compound  space group  case  theory  remark  result  experiment
monoclinic MgAu2SiS2TeSe  #9  -  TM  doubtful: it includes the strain energy of another functional's geometry  formation energy -0.2 eV per atom  -
tetragonal LaY3Ag2  #123  uniaxial [110] strain of +3.6%, laterally clamped  GGA-PBEsol  -  theoretical band gap 0.0 eV  -
tetragonal Ta2Co  #140  -  GGA-PBEsol  -  elastic constant C33 398.7 GPa; elastic constant C44 81.25 GPa; Poisson's ratio (Hill average) 0.342; longitudinal speed of sound in a polycrystal 4.779 km/s; transverse speed of sound in a polycrystal 2.341 km/s; elastic Debye temperature 317.0 K  -
monoclinic Na6CdSn2  #12  (100) plane strained biaxially by -2%  r²SCAN  -  lattice constant a 10.35 Å; lattice constant b 5.347 Å; lattice constant c 9.168 Å; density 3.209 g/cm³; mean distance to the nearest neighbour 3.014 Å; shortest distance from Na to its first shell of neighbours 3.120 Å  -
Ca2MoSeO8  I-4  +3.6% shear strain between [110] and [001]  HSE  -  theoretical smallest direct gap 5.554 eV; energy relative to the unstrained cell 1.637 meV/atom; shear stress 1.286 GPa  -
monoclinic Cd7Al3  #12  -  PET-MAD-S 1.6 (machine-learned potential)  -  volume 20 Å³ per atom  -
tetragonal RbAuF4  #123  -  r²SCAN  -  volume 19 Å³ per atom  RbAuF4 (I4/mcm): volume = 18.86 Å³/atom (diffraction)
ε-TiO  -  (0001) plane strained biaxially by +1.5%  GGA-PBEsol  doubtful: the average over energy may be far from the value at the Fermi level itself, and can even change the other way  density of states within about 0.2 eV of the Fermi level 0.148 states/eV per atom  -
tetragonal Ba3Ni2O6  #139  -  MACE-MPA-0 (machine-learned potential)  -  elastic constant C44 42.59 GPa; Poisson's ratio (Hill average) 0.287; longitudinal speed of sound in a polycrystal 4.916 km/s; transverse speed of sound in a polycrystal 2.685 km/s; elastic Debye temperature 354.3 K  -
orthorhombic PbSnSSe  #25  -  LDA  doubtful: it includes the strain energy of another functional's geometry  formation energy -0.5 eV per atom  -
trigonal SnMo3S7Te  #156  +1.5% shear, axes [1-100] and [0001]  r2SCAN+D3(BJ)  -  energy relative to the unstrained cell 0.063 meV/atom; shear stress 0.102 GPa  -
Cs2PbTe2  Ibam  -  GGA-PBEsol  -  volume 49 Å³ per atom  -
Pd4Ni  R-3m  no spin  LDA  -  density of states within about 0.4 eV of the Fermi level 1.976 states/eV per atom  -
Au8Ge  I4/mmm  -  PET-MAD-S 1.6 (machine-learned potential)  -  volume 18 Å³ per atom  -
tetragonal GdCo2Ge2  #139  -  TM  -  magnetic moment 0.0 μB per atom  -
beta-UCdO4  -  -  BEEF-vdW  -  volume 15 Å³ per atom  volume = 14.09 Å³/atom (diffraction)
orthorhombic PbH3Br  #36  -  HSE06+BSE  -  binding energy of the lowest direct exciton 0.541 eV; energy of the lowest bright exciton 3.867 eV; refractive index at 589 nm with excitons 2.156  -
La2CrCu3P4  P-4m2  on the lattice of La2CrIr3P4  optB88-vdW  doubtful  density of states within about 0.2 eV of the Fermi level 0.370 states/eV per atom  -
cubic MnCuCoAl  #216  -  GGA-PBEsol  -  magnetic moment 1.0 μB per atom  -
tetragonal V2Si  #140  -  SG4  -  density of states within about 0.2 eV of the Fermi level 1.100 states/eV per atom  -
tetragonal V7Mn  #139  -  MACE-MPA-0 (machine-learned potential)  without LO-TO splitting  highest zone-center phonon 300 cm⁻¹  -
Ta5CoRu5Pt  Imm2  -  HSE  -  theoretical band gap 0.0 eV  -
Mg2InVO6  R3  -  SevenNet-l3i5 (machine-learned potential)  -  elastic constant C44 52.58 GPa; Poisson's ratio (Hill average) 0.313; longitudinal speed of sound in a polycrystal 6.806 km/s; transverse speed of sound in a polycrystal 3.551 km/s; elastic Debye temperature 530.5 K  -
triclinic Li2BeSiTe4  #1  (001) plane strained biaxially by +4.5%  GGA-PBEsol  doubtful  electron effective mass 0.42 electron masses  -
hexagonal TaReGe  #189  lattice fixed to that of TaCrGe  r²SCAN  -  density of states within about 0.2 eV of the Fermi level 0.645 states/eV per atom  -
orthorhombic TaNbMn  #74  ferromagnetic (001) planes stacked antiferromagnetically  GGA-PBEsol  -  magnetic moment 0.0 μB per atom  -
tetragonal LiBa2PtO6  #139  -  PET-OMAD-S (machine-learned potential)  -  volume 13 Å³ per atom  -
fcc Nb  -  -  GFN1-xTB (tight binding)  doubtful: the cell is unstable against strain in DFT  elastic constant C11 35.34 GPa; elastic constant C12 109.0 GPa; elastic constant C44 -25.55 GPa  -
tetragonal Mo2Al3  #139  -  TM  -  reflectance at 589 nm 56.70 %; refractive index at 589 nm 2.936; extinction coefficient at 589 nm 3.411; refractive index at 193 nm 1.734; extinction coefficient at 193 nm 3.017  -
tetragonal Ca3Fe2O5Br2  #139  (001) plane strained biaxially by -3%  rev-vdW-DF2  -  density of states within about 0.4 eV of the Fermi level 0.427 states/eV per atom; spin polarisation near the Fermi level -36.66 %; largest spin moment on one atom 2.795 μB; energy relative to the unstrained cell 16.88 meV/atom; mean in-plane stress, positive in tension -5.814 GPa  -
β-Zn2V2O7  -  -  LDA  -  theoretical band gap 2.3 eV  -
cubic KYbBr3  #221  (111) plane strained biaxially by +0.75%  MACE-MPA-0 (machine-learned potential)  -  energy relative to the unstrained cell 0.421 meV/atom; mean in-plane stress, positive in tension 0.242 GPa  -